DFT results

According to DFT-r2SCAN, LaBiS (P4/nmm) has an a-axis length of 4.297 angstrom, a unit-cell parameter c of 9.148 angstrom, a density of 7.469 g/cm^3, an avg. NN distance r_NN of 2.928 angstrom, a shortest Bi–neighbor distance in the first coordination shell of 3.039 angstrom and a longest Bi bond length in the first coordination shell of 3.039 angstrom.
At the DFT-r2SCAN level, hexagonal CuTmGe (P6_3mc) (remark: doubtful) shows a magnetic moment per atom of 0.55 Bohr magnetons per atom.
According to PET-OMat-S (machine-learned potential), orthorhombic Ni7FeB4 (Cmm2) (+1.5% shear strain between [001] and [010]) has a strain energy per atom of 0.577 meV/atom and a tangential stress of 1.379 GPa.
According to r2SCAN+SOC, tetragonal Al4Pd5Y (P4/mmm) (+1.5% uniaxial strain along [100], other dimensions held) (remark: doubtful) has a near-Fermi-level density of states (DOS, window half-width ≈ 0.2 eV) of 0.374 states/eV per atom.
At the DFT-PBEsol level, cubic InCuC4N4 (P-43m) shows a mean atomic volume of 21.8 Å^3/atom.
At the PET-OMat-S (machine-learned potential) level, tetragonal Co3Ti5 (P4/mmm) shows an elastic stiffness constant C44 of 62.71 GPa, a Poisson's ratio ν_H in the Hill approximation of 0.323, a speed of sound (longitudinal, polycrystalline) of 5.995 km/s, a polycrystalline transverse sound velocity of 3.066 km/s and an elastic-constant Debye temperature T_D of 424.1 K.
At the DFT-PBEsol level, PbBiPO6 (P312) (remark: doubtful) shows a total (electronic + ionic) dielectric constant of 22.9.
According to SevenNet-0 (machine-learned potential), orthorhombic CrMo6Ta (Cmmm) has a VRH shear modulus G of 35.67 GPa, an E_VRH of 101.8 GPa, a Poisson's ratio ν_H in the Hill approximation of 0.427, a speed of sound (longitudinal, polycrystalline) of 5.129 km/s, a polycrystalline transverse sound velocity of 1.832 km/s and an elastic-constant Debye temperature T_D of 247.0 K.
According to DFT-r2SCAN, trigonal In2V3HfC2 (P3m1) has a ΔH_f of -0.52 eV/atom.
At the DFT-HSE06 level, monoclinic silicon (C2/m) (+1.2% biaxial strain in the (010) plane) shows a m_e* of 0.29 mₑ. When unstrained Si (Fd-3m) is measured, the electron mass is 0.26 mₑ (a conductivity mass).
At the SCAN0 level, tetragonal Ti3Ca4O10 (I4/mmm) shows a theoretical direct band gap of 4.974 eV.
At the DFT-r2SCAN level, rhombohedral Y8Se3 (R-3m) shows a ΔH_f of -1.05 eV/atom.
At the DFT-PBEsol level, orthorhombic AgCu3 (Pmmn) shows a near-Fermi-level density of states (DOS, window half-width ≈ 0.2 eV) of 0.328 states/eV per atom.
According to PET-OMAD-S (machine-learned potential), trigonal Cd5MgS3Te3 (P3m1) (on the lattice of MgHg5S3Te3) has a bulk elastic modulus of 43 GPa.
At the optB86b-vdW level, tetragonal AlMn3Ta2 (P4/mmm) shows a mean atomic volume of 13.6 Å^3/atom.
According to MACE-MPA-0 (machine-learned potential), monoclinic TiSc2CaP4 (P2/m) has a bulk elastic modulus of 86 GPa.
At the DFT-PBE level, cubic Ni21Hf2C6 (Fm-3m) shows a mean atomic volume of 9.9 Å^3/atom.
According to DFT-r2SCAN, trigonal GaAg2Mg6 (P-3m1) has a ΔH_f of -0.11 eV/atom.
According to LDA+U, rhombohedral FeBi2ScO6 (R-3) (on the lattice of TiBi2FeO6) has a largest local spin magnetic moment μ_spin of 4.150 Bohr magnetons.
At the optPBE-vdW level, triclinic C10HgMn2O10 (P-1) (at 4.5 GPa) shows a mean atomic volume of 13.1 Å^3/atom. As measured, C10HgMn2O10 (P-1) at ambient pressure has a volume of 16.19 Å³/atom (diffraction).
At the MACE-MPA-0 (machine-learned potential) level, orthorhombic CdMg3CsSb3 (Pmm2) shows a bulk elastic modulus of 24 GPa.
According to DFT-PBEsol, monoclinic InV2O6 (C2/m) (+0.75% biaxial strain in the (001) plane) has a near-Fermi-level density of states (DOS, window half-width ≈ 0.2 eV) of 0.377 states/eV per atom, a spin polarization ratio near the Fermi energy of 89.16 %, a largest local spin magnetic moment μ_spin of 0.501 Bohr magnetons, a strain energy per atom of 1.017 meV/atom and a mean in-plane stress (negative in compression) of 2.195 GPa.
According to DFT-r2SCAN, trigonal TiTa2Si3C6 (P3m1) (+1% biaxial strain in the (11-20) plane) has a strain energy per atom of 3.176 meV/atom and a mean in-plane stress (negative in compression) of 4.204 GPa.
At the DFT-PBEsol level, rhombohedral NiCo3 (R-3m) (+3% biaxial strain in the (0001) plane) shows a near-Fermi-level density of states (DOS, window half-width ≈ 0.2 eV) of 1.151 states/eV per atom, a mean magnitude of the group velocity on the Fermi surface of 2.879 10⁵ m/s, a spin polarization ratio near the Fermi energy of -73.55 %, a largest local spin magnetic moment μ_spin of 1.755 Bohr magnetons, a strain energy per atom of 26.29 meV/atom and a mean in-plane stress (negative in compression) of 13.38 GPa.
According to MS-PBEl, BaSr2ZnTe4 (P2/m) has a ΔH_f of -1.27 eV/atom.
According to DFT-PBEsol, orthorhombic InAu3Sb2 (Cmcm) (-1% uniaxial strain along [100]) has a near-Fermi-level density of states (DOS, window half-width ≈ 0.4 eV) of 0.368 states/eV per atom, a strain energy per atom of 0.360 meV/atom and a uniaxial stress (+ tensile, − compressive) of -0.391 GPa.
According to ωB97X, HfZrSi2C4 (P3m1) (+4.5% biaxial strain in the (0001) plane, other dimensions held) has an onset of the high-absorption region (α ≥ 10/μm) of 6.258 eV, a reflectivity at 589 nm of 18.05 %, an index of refraction at 589 nm of 2.478, an Im(ñ) at 589 nm of 0.000, an index of refraction at 193 nm of 4.071 and an Im(ñ) at 193 nm of 0.783.
At the DFT-PBEsol level, orthorhombic AgTbLa2 (Imm2) (remark: not the ground state) shows a density of 7.892 g/cm^3, an avg. NN distance r_NN of 3.146 angstrom, an a-axis length of 3.678 angstrom, a unit-cell parameter b of 5.572 angstrom, a unit-cell parameter c of 11.18 angstrom and a minimum nearest-neighbour distance for Ag of 3.024 angstrom.
According to DFT-PBEsol, Au3TeO3F3 (R3) has a mean atomic volume of 16.6 Å^3/atom.
At the DFT-PBEsol level, tetragonal GaCo2U2 (P4/mbm) shows a density of 13.53 g/cm^3, an avg. NN distance r_NN of 2.564 angstrom, an a-axis length of 6.992 angstrom, a unit-cell parameter c of 3.332 angstrom and an avg. NN distance at the Co site (9 neighbors) of 2.679 angstrom.
According to DFT-r2SCAN, orthorhombic AlAg3F8 (C222) has a near-Fermi-level density of states (DOS, window half-width ≈ 0.4 eV) of 0.487 states/eV per atom.
At the DFT-r2SCAN level, 51R-silicon carbide (+3.6% uniaxial strain along [0001]) shows an a-axis length of 3.071 angstrom, a unit-cell parameter c of 133.0 angstrom, a density of 3.127 g/cm^3, an avg. NN distance r_NN of 1.893 angstrom, a shortest Si–neighbor distance in the first coordination shell of 1.892 angstrom and a longest Si bond length in the first coordination shell of 1.950 angstrom. In experiments on unstrained SiC (51R, R3m), a = 3.08, c = 129 Å and the density is 3.218 g/cm³ (300 K).